Sc2Zr2Ag in #139 was studied in DFT-r2SCAN, where its volume per atom equals 22 Å^3/atom.
Ba2SiP3 in #64 was studied in r2SCAN+rVV10, where its volume per atom equals 27 Å^3/atom.
Within DFT-r2SCAN, KInGeO4 in #11 is found to have a volume per atom of 16 Å^3/atom.
Ni2TeS in #122 was studied in DFT-r2SCAN, where its volume per atom equals 18 Å^3/atom.
Within DFT-r2SCAN, Mg3Pd3AgZn2 in P-62m is found to have a volume per atom of 16 Å^3/atom.
Within r2SCAN+rVV10, KPbBr3 in R3c is found to have a volume per atom of 37 Å^3/atom.
Within DFT-r2SCAN, BaCu4Si2 in #140 is found to have a volume per atom of 16 Å^3/atom.
La13Zn2 in #2 was studied in DFT-r2SCAN, where its volume per atom equals 35 Å^3/atom.
Within DFT-r2SCAN, BaMgAu5Si2 in #123 is found to have a volume per atom of 23 Å^3/atom.
BaThF6 in P-1 was studied in DFT-r2SCAN, where its volume per atom equals 16 Å^3/atom.
NiZrS2 in Pnma was studied in DFT-r2SCAN, where its volume per atom equals 17 Å^3/atom.
NiAuSe4 in #10 was studied in DFT-r2SCAN, where its volume per atom equals 22 Å^3/atom.
Within DFT-r2SCAN, Cs2Tl4O7 in #162 is found to have a volume per atom of 18 Å^3/atom.
Within DFT-r2SCAN, CaRh2Ga3 in #191 is found to have a volume per atom of 17 Å^3/atom.
In the lab, CePtAl (Pnma) shows a volume of 20.89 Å³/atom (diffraction). Within DFT-r2SCAN, CePtAl in #62 is found to have a volume per atom of 21 Å^3/atom.
Nb4GaB in #124 was studied in DFT-r2SCAN, where its volume per atom equals 15 Å^3/atom.